As measured, Pt (Fm-3m) has a volume of 15.09 Å³/atom (diffraction). revPBE gives hcp Pt (P63/mmc, no. 194) a volume of 15.9 Å³ per atom.

HSE06@PBE predicts that MgAl2O4 (R3m, no. 160) (-1% biaxial strain in the (0001) plane) has a calculated smallest direct gap of 6.290 eV.

PBE+U gives Na3Mn2F7 (I4/mmm, no. 139) a largest spin moment on one atom of 4.640 μB.

Measurements on Na2S (Fm-3m) find a formation enthalpy of -1.26 eV/atom (298 K, thermochemical tables). PBE predicts that antifluorite Na2S (Fm-3m) (remark: doubtful: it includes the strain energy of another functional's geometry) has a formation energy of -1.07 eV per atom.

PBE predicts that ZrTiNbN3 (Imm2, no. 44) (-2.25% uniaxial strain along [100]) has a longest distance from Ti to its first shell of neighbours of 2.221 Å and a mean transverse strain of 0.590 %.

SevenNet-l3i5 (machine-learned potential) gives ordered Hf0.25Zr0.5Ti0.25N (C2, no. 5) a shear modulus (Hill average) of 126.1 GPa, a Young's modulus (Hill average) of 325.7 GPa, a highest zone-centre vibration of the computed cell of 694.4 cm⁻¹, an energy relative to the Pmm2 order with 62% unlike pairs of -4.243 meV/atom, a Poisson's ratio (Hill average) of 0.291 and a longitudinal speed of sound in a polycrystal of 7.165 km/s.

PET-OMat-S (machine-learned potential) gives InGaScAlO6 (Cm, no. 8) (+1.5% uniaxial strain along [010]) a volume of 11.9 Å³ per atom.

In the lab, SiO2 (P3121) shows a shear modulus of 45 GPa (quartz), a Young's modulus of 75.8 GPa (quartz, single crystal, whisker, 2-10 micron), a Poisson's ratio of 0.082 (trigonal, polycrystal, 293 K, isotropic average from single-crystal data), a longitudinal speed of sound of 6.02 km/s (from the elastic constants, on a single crystal) and a transverse speed of sound of 4.09 km/s (295 K, Voigt-Reuss-Hill average of measured elastic constants). non-SCC DFTB (tight binding) predicts that quartz (SiO2) (P3121, no. 152) has a shear modulus (Hill average) of 35.27 GPa, a Young's modulus (Hill average) of 71.65 GPa, an energy relative to the P3221 structure of 0.00 meV/atom, a Poisson's ratio (Hill average) of 0.016, a longitudinal speed of sound in a polycrystal of 5.148 km/s and a transverse speed of sound in a polycrystal of 3.611 km/s.

vdW-DF-C09 gives CaAgGe (P-62m) (+1% biaxial strain in the (0001) plane) a volume of 21.1 Å³ per atom.

In experiments on NiSi (Pnma), the formation enthalpy is -86.3 kJ/mol. LDA gives MnP-type NiSi (Pnma, no. 62) a formation energy of -0.61 eV per atom.

MACE-MPA-0 (machine-learned potential) gives ordered Hf0.25Zr0.25Ti0.5O2 (C222, no. 21) (+1.2% uniaxial strain along [001]) an energy relative to the unstrained cell of 0.878 meV/atom and a uniaxial stress, positive in tension of 1.769 GPa.

PBEsol gives ordered In0.5Al0.5N (P3m1, no. 156) (+3% uniaxial strain along [0001]) a hole mass (harmonic mean over directions) of 0.305 m_e, an energy relative to the unstrained cell of 9.379 meV/atom and a uniaxial stress, positive in tension of 7.948 GPa.

HSE06 predicts that In5NP3As (P1, no. 1) (Cm order) has a calculated band gap of 0.00 eV.

PBEsol predicts that InGa2N3 (Cmc21, no. 36) (-1.5% uniaxial strain along [100], other dimensions held) has a mean distance to the nearest neighbour of 1.967 Å, a shortest distance from Ga to its first shell of neighbours of 1.924 Å and a longest distance from Ga to its first shell of neighbours of 1.968 Å.

PBE gives a 2D slab of Hf3Se5S (+2.4% biaxial strain in its plane) an electron affinity of 4.88 eV.

PBE+D3(BJ) predicts that NaLiBa2Sb2 (P-62m) has a volume of 32.7 Å³ per atom.

Experiment gives CrSb (B8_1 (NiAs type), P63/mmc) at ambient pressure an ordered moment of 2.7 μB (for Cr, given as 2S, below Neel point, neutron diffraction). LDA gives NiAs-type CrSb (P63/mmc) (at 2.5 GPa) a density of states within about 0.2 eV of the Fermi level of 0.698 states/eV per atom, a spin polarisation near the Fermi level of 22.98 % and a largest spin moment on one atom of 2.204 μB.

LDA predicts that a 2D slab of MoSTe has a calculated band gap of 0.99 eV.

LDA gives ordered NbSe1.25Te0.75 (P3m1, no. 156) (remark: doubtful) a density of states within about 0.4 eV of the Fermi level of 0.766 states/eV per atom.

LDA gives TaW3 (Cmmm, no. 65) a formation energy of -0.06 eV per atom.

PBE gives Ta2NbCrV2C4 (Pm) a volume of 11.5 Å³ per atom.

PBE predicts that perovskite TlMnF3 (on the lattice of KMnF3) has a mean distance to the nearest neighbour of 2.300 Å and a mean distance from the Tl site to its 12 nearest neighbours of 3.004 Å.

SevenNet-l3i5 (machine-learned potential) predicts that Fe3Sb (Pm-3m, no. 221) has a formation energy of 0.09 eV per atom.

PBE predicts that HfSi5C6 (P3m1, no. 156) has a mean electron effective mass of 0.90 electron masses.

PBE0 gives ordered CuGa0.5Al0.5O2 (C2/m, no. 12) a calculated smallest direct gap of 3.689 eV.

PBE predicts that CoCuAl (F-43m, no. 216) (+1.5% biaxial strain in the (111) plane) has a volume of 14.3 Å³ per atom.

PBE+U predicts that Mn2Ag2F7 (Imma, no. 74) has a volume of 14.7 Å³ per atom.

PET-MAD-S 1.6 (machine-learned potential) gives Sc5N4P (I4/m, no. 87) (+1.5% biaxial strain in the (001) plane) an energy relative to the unstrained cell of 6.824 meV/atom and a mean in-plane stress, positive in tension of 5.506 GPa.

In the lab, CdSe0.4Te0.6 (alloy) shows a band gap of 1.32 eV (minimum of gap versus composition). LDA gives ordered CdSe0.4Te0.6 (I-4m2, no. 119) a calculated band gap of 0.40 eV.

vdW-DF-cx predicts that WMn (Cmmm, no. 65) (+3.38% shear strain between [100] and [001]) has a density of states at the Fermi level of 0.845 states/eV per atom, a mean Fermi velocity of 4.463 10⁵ m/s, a spin polarisation near the Fermi level of 40.81 %, a largest spin moment on one atom of 1.415 μB, an energy relative to the unstrained cell of 6.254 meV/atom and a shear stress of 4.369 GPa.

MACE-MPA-0 (machine-learned potential) predicts that Al5BSb6 (P3m1, no. 156) has a formation energy of 0.01 eV per atom.

PBE predicts that GaAlO3 (R-3, no. 148) (-3% uniaxial strain along [11-20], other dimensions held) has a mean distance to the nearest neighbour of 1.870 Å, a shortest distance from Al to its first shell of neighbours of 1.851 Å and a longest distance from Al to its first shell of neighbours of 1.968 Å.